{"formula": "Heusler AuAgZn2", "xc": "r2SCAN+D3(BJ)", "density of states within about 0.2 eV of the Fermi energy [states/eV per atom]": 0.224, "average vF [10⁵ m/s]": 15.00, "G_VRH [GPa]": 29.26, "E_VRH [GPa]": 81.76, "elastic stiffness constant C11 [GPa]": 142.9, "elastic stiffness constant C12 [GPa]": 127.7}
{"formula": "1T-hafnium(IV) selenide", "case": "+3.6% [11-20]/[0001] shear strain", "experiment": "unstrained HfSe2 (1T, P-3m1): smallest direct gap 2.02 eV (reflectivity)", "xc": "GW (G₀W₀@PBE)", "calculated lowest direct band-gap energy E_dir [eV]": 1.992}
{"formula": "CuZr2", "sg": "I4/mmm, No. 139", "xc": "DFT-r2SCAN", "density of states within about 0.2 eV of the Fermi energy [states/eV per atom]": 0.547}
{"formula": "Mo3AlC2", "sg": "P63/mmc, No. 194", "xc": "PET-OMAD-S (machine-learned potential)", "lowest zone-center optical phonon frequency (negative if imaginary) [cm-1]": 55.42}
{"formula": "Hg2AgF3", "sg": "P-3m1, No. 164", "xc": "DFT-PBEsol", "theoretical density [g/cc]": 10.50, "mean nearest-neighbour distance [angstrom]": 2.512, "length of lattice vector a [angstrom]": 3.063, "cell length c [angstrom]": 11.02, "mean distance d_avg of the 6 nearest atoms from the Hg site [angstrom]": 2.619}
{"formula": "ReTaAs3", "sg": "Cm, No. 8", "case": "+2% (100) biaxial strain", "xc": "SevenNet-l3i5 (machine-learned potential)", "average volume per atom [Å³/atom]": 18.5}
{"formula": "TiHf3C3N", "sg": "R3m, No. 160", "case": "+0.5% (0001) biaxial strain", "xc": "DFT-PBEsol", "length of lattice vector a [angstrom]": 3.212, "cell length c [angstrom]": 31.09, "theoretical density [g/cc]": 11.36, "mean nearest-neighbour distance [angstrom]": 2.240, "d_min(N–first shell) [angstrom]": 2.246, "longest N–neighbour distance in the first coordination sphere [angstrom]": 2.261}
{"formula": "Cu6InSn", "sg": "P4/mmm, No. 123", "xc": "revPBE", "ΔHf [eV atom⁻¹]": 0.07}